Calculations on InGaO₃ (R-3) with HSE06@PBE yield a calculated band gap of 2.96 eV. As measured, InGaO3 (β-Ga2O3 type, C2/m) has a band gap of 3.3 eV (approximate). Calculations on LiAsO₃ (R-3c) (biaxial ε∥ = +1.5%, (0001) plane) with GLLB-SC yield a calculated band gap of 4.98 eV. With GFN1-xTB (tight binding), we obtain for MoSSe (P-6m2) (+4.5% shear strain between [1-100] and [0001]) (remark: doubtful: it relaxed to a cell whose proportions differ from the given one's by over 8%) a calculated band gap of 0.52 eV. Measurements on MoSSe (P3m1) find a band gap of 1.96 eV (film, 1 layer, 13 K, scanning tunnelling spectroscopy). Calculations on SnGe₄SeTe₄ (Cm) with HSE06 yield a calculated band gap of 0.74 eV. Calculations on YNi₄Al₈ (I4/mmm) with PBE yield a calculated band gap of 0.00 eV. Calculations on WSSe (P-3m1) (uniaxial [1-100] strain of +2.4%, laterally clamped) with GW (G₀W₀@PBE) yield a calculated band gap of 1.12 eV. In experiments on WSSe (P3m1), the optical gap is 1.89 eV (film, 1 layer, 4 K, reflectance contrast and photoluminescence). With GW (G₀W₀@PBE), we obtain for ordered GaSe₀.₇₅S₀.₂₅ (Pm) a calculated band gap of 1.87 eV. With PBE, we obtain for HfTi₃CN (Amm2) (under uniaxial strain of -2% in the [100] direction) a calculated band gap of 0.00 eV. With PBEsol, we obtain for HfSi₂C₂Sn (P3m1) a calculated band gap of 0.00 eV. With HSE06@PBE, we obtain for SrAgSF (P4/nmm) a calculated band gap of 2.39 eV. With PBEsol, we obtain for La₂NiO₄ (Fmmm) (remark: doubtful: the gap is so narrow that the bands may be crossed or inverted) a calculated band gap of 0.09 eV. When La2NiO4 (Cmce) is measured, the optical gap is 4.0 eV (for charge-transfer excitations, at an unstated temperature). With PBE+rVV10L, we obtain for body-centered cubic Ag a calculated band gap of 0.00 eV. Experiment gives Ag (Fm-3m) a band gap of 0 eV (a metal, no gap).